Crystal  Space group  System  experiment  Theory  Remark  Result
Zn2Mo3O8  #186  at the r2SCAN+U geometry  band gap = 1.9 eV  DD-r2SCANH with spin-orbit coupling  -  calculated band gap 3.15 eV
L10 NbIr  -  -  -  r2SCAN+rVV10  -  elastic constant C33 484 GPa; elastic constant C44 142 GPa; elastic constant C66 50.7 GPa
double perovskite cesium sodium bismuth chloride  -  -  volume = 31.87 Å³/atom (298 K, diffraction)  GGA-PBE  -  volume 33.8 Å³ per atom
orthorhombic silicon diselenide  -  r2SCAN+rVV10 optimized structure  -  evGW0  -  calculated least direct gap 3.93 eV
NaYbS2  #166  -  band gap = 2.7 eV (optical absorption)  vdW-DF2  -  calculated band gap 0.00 eV
β-cobalt aluminide  -  -  -  r2SCAN0  -  spin moment of Co 1.67 μB
KFeO2 (potassium ferrite)  #61  -  formation enthalpy = -691 kJ/mol, or -1.79 eV/atom (298 K, thermochemical tables)  r2SCANh  -  energy of formation -1.88 eV per atom
filled skutterudite CeRu4Sb12  -  -  -  r²SCAN  in its own antiferromagnetic order  net moment 0.00 μB per atom
cubic Laves phase cerium dialuminide  -  -  bulk modulus = 69 GPa  GGA-PBE  -  bulk modulus 72 GPa
half-Heusler titanium cobalt antimonide  -  -  -  r2SCAN+D3  -  calculated least direct gap 1.97 eV
Mn2ZnAs2  #164  -  -  PBE0  -  spin moment of Mn 4.25 μB
cubic ceria  -  -  volume = 13.20 Å³/atom (diffraction)  AM05  -  volume 13.2 Å³ per atom